Calculated properties

Formula  Symmetry  Case  Theory  Volume per atom [Å³/atom]  lab value
Ta2SnO6  C2/c  -1.5% biaxial strain in the (010) plane  DFT-r2SCAN  12.7  unstrained Ta2SnO6 (Cc): volume 12.85 Å³/atom (diffraction)
IrAg₇  Fm-3m  pressurized to 6 GPa  DFT-r2SCAN  16.1  -
IrCo₁₁  P-62m  -  BEEF-vdW  11.4  -
C₃H₁₂InN  R3m  -  r2SCAN+D3(BJ)  10.0  -
C7H7BrN2S  P-1  at 2 GPa  rVV10  10.4  C7H7BrN2S (P-1) at ambient pressure: volume 11.90 Å³/atom (100 K, diffraction)
MgScTi₄Co₆  I4/mmm  -  CHGNet 0.3.0 (machine-learned potential)  13.7  -
In₂AlTeSe₂  Cm  -2% (001) biaxial strain  PET-OMAD-S+D3(BJ) (machine-learned potential)  27.0  -
Pb4SSe2Te  R3m  -  DFT-PBEsol  28.8  -